Computed values

Q: What does r2SCAN meta-GGA give for Zn<sub>3</sub>MgSe<sub>4</sub> (space group P-43m, cubic)?
A: The ΔH<sub>f</sub> is -0.99 eV per atom.

Q: What does PBEsol+D3(BJ) give for diphosphorus triselenide (P<sub>2</sub>Se<sub>3</sub>) (space group P-3m1, trigonal)?
A: The ΔH<sub>f</sub> is -0.03 eV per atom.

Task: estimate the rev-vdW-DF2 result for PtTiS<sub>3</sub>Te (space group P3m1, trigonal).
Answer: ΔH<sub>f</sub> -0.85 eV per atom

Q: What does DFT (PBEsol) give for H<sub>8</sub>Mn<sub>3</sub>P<sub>2</sub>O<sub>12</sub> (space group P2<sub>1</sub>/c, monoclinic) (remark: not the ground state)?
A: The ΔH<sub>f</sub> is -1.54 eV per atom.

Task: estimate the r2SCAN meta-GGA result for YMg<sub>5</sub> (space group P4/mmm, tetragonal).
Answer: ΔH<sub>f</sub> -0.05 eV per atom

Q: What does r2SCAN meta-GGA give for Au<sub>2</sub>Lu (space group P6/mmm, hexagonal)?
A: The ΔH<sub>f</sub> is -0.77 eV per atom.

Task: estimate the DFT (PBEsol) result for Fe2Co7 (space group P-62m).
Answer: ΔH<sub>f</sub> 0.06 eV per atom

Task: estimate the DFT (PBEsol) result for PdNiCo<sub>2</sub> (space group P4/nmm, tetragonal).
Answer: ΔH<sub>f</sub> 0.05 eV per atom

Q: What does r2SCAN meta-GGA give for NbTiF<sub>6</sub> (space group Fm-3m, cubic) (remark: doubtful: a missing or small moment may come from starting with too little spin, or none)?
A: The ΔH<sub>f</sub> is -3.23 eV per atom.

Task: estimate the MACE-MPA-0 (machine-learned potential) result for AlLuB<sub>2</sub>O<sub>6</sub> (space group R-3, rhombohedral).
Answer: ΔH<sub>f</sub> -3.10 eV per atom

Task: estimate the DFT-LDA result for β-boric oxide (remark: doubtful: it includes the strain energy of another functional's geometry).
Answer: ΔH<sub>f</sub> -2.85 eV per atom
As measured, B2O3 (α (hexagonal), P3121) has a formation enthalpy of -1272.8 kJ/mol, or -2.6383 eV/atom (single crystal).

Task: estimate the DFT (PBEsol) result for In<sub>2</sub>K<sub>2</sub>S<sub>3</sub>Te (space group C2, monoclinic).
Answer: ΔH<sub>f</sub> -0.84 eV per atom

Q: What does AM05 give for LaAu2Hg2 (space group I4/mmm)?
A: The ΔH<sub>f</sub> is -0.55 eV per atom.

Q: What does RPA@PBEsol give for L12 Pd<sub>3</sub>Fe (remark: doubtful: it includes the strain energy of another functional's geometry)?
A: The ΔH<sub>f</sub> is -0.21 eV per atom.
As measured, it has a formation enthalpy of -63.99 kJ/mol (high-temperature direct synthesis calorimetry).

Task: estimate the SCAN result for NiCoCu<sub>6</sub> (space group P-6m2, hexagonal) (remark: doubtful: it includes the strain energy of another functional's geometry).
Answer: ΔH<sub>f</sub> 0.05 eV per atom

Q: What does MACE-MPA-0 (machine-learned potential) give for GaCoLaSi (space group Cmcm, orthorhombic)?
A: The ΔH<sub>f</sub> is -0.65 eV per atom.